First-principles data

## Mg<sub>2</sub>ScCl<sub>7</sub> (C2/m, No. 12)
r2SCAN+rVV10 results
atomic volume: 23 Å³ per atom

## Ca<sub>2</sub>Gd (P-3m1, No. 164)
DFT-PBE results
atomic volume: 38 Å³ per atom

## Mg5Si2Te (P4/nmm)
r2SCAN+rVV10 results
atomic volume: 24 Å³ per atom

## Ti<sub>2</sub>FeBe (Fm-3m, No. 225)
DFT-PBE results
atomic volume: 13 Å³ per atom

## spinel magnesium orthosilicate
DFT-r2SCAN results
atomic volume: 9 Å³ per atom
experiment: volume 9.36 Å³/atom (diffraction)

## CsNaMn<sub>2</sub>As<sub>2</sub> (P4/nmm, No. 129)
r2SCAN+rVV10 results
atomic volume: 25 Å³ per atom

## RbV<sub>2</sub>Se<sub>2</sub>F (P4/mmm, No. 123)
DFT-r2SCAN results
atomic volume: 22 Å³ per atom

## PbHgF<sub>4</sub> (I4<sub>1</sub>/amd, No. 141)
DFT-r2SCAN results
atomic volume: 16 Å³ per atom

## Cs2SrScBr6 (P-6m2)
r2SCAN+rVV10 results
atomic volume: 36 Å³ per atom

## Pb<sub>3</sub>BeO<sub>4</sub> (P2<sub>1</sub>, No. 4)
DFT-HSE06 results
atomic volume: 18 Å³ per atom

## Li<sub>4</sub>Cr<sub>3</sub>MoO<sub>8</sub> (R-3m, No. 166)
DFT-HSE06 results
atomic volume: 9 Å³ per atom

## BiTeF (R-3m, No. 166)
r2SCAN+rVV10 results
atomic volume: 26 Å³ per atom

## K<sub>4</sub>PdSn<sub>4</sub> (F-43m, No. 216)
DFT-PBE results
atomic volume: 34 Å³ per atom

## HB<sub>3</sub>O<sub>5</sub> (P2<sub>1</sub>, No. 4)
DFT-r2SCAN results
atomic volume: 7 Å³ per atom

## K<sub>3</sub>LiTi<sub>4</sub>O<sub>10</sub> (Cmcm, No. 63)
r2SCAN+rVV10 results
atomic volume: 13 Å³ per atom

## Ca4Sb2O (P21/m)
r2SCAN+rVV10 results
atomic volume: 28 Å³ per atom
experiment: Ca4Sb2O (I4/mmm): volume 25.53 Å³/atom (diffraction)

## Mn<sub>3</sub>NiZnGa (Amm2, No. 38)
DFT-r2SCAN results
atomic volume: 14 Å³ per atom

## U<sub>3</sub>Fe<sub>2</sub>C<sub>5</sub> (I4/mmm, No. 139)
DFT-r2SCAN results
atomic volume: 12 Å³ per atom

## Sb<sub>3</sub>O<sub>7</sub>(OH) (P1, No. 1)
DFT (LDA) results
atomic volume: 11 Å³ per atom

## CsFe<sub>2</sub>AuO<sub>5</sub> (Pmma, No. 51)
r2SCAN+U results
atomic volume: 17 Å³ per atom

## Na2CdO2 (Iba2)
DFT-r2SCAN results
atomic volume: 15 Å³ per atom

## SrCrHO<sub>2</sub> (P3<sub>1</sub>21, No. 152)
DFT-PBE results
atomic volume: 11 Å³ per atom

## AlBO<sub>3</sub> (aluminum orthoborate) (P2<sub>1</sub>/c, No. 14)
DFT-r2SCAN results
atomic volume: 8 Å³ per atom
experiment: AlBO3 (R-3c): volume 7.91 Å³/atom (diffraction)

## MnNi<sub>2</sub>P<sub>2</sub> (I4/mmm, No. 139)
r2SCAN+rVV10 results
atomic volume: 13 Å³ per atom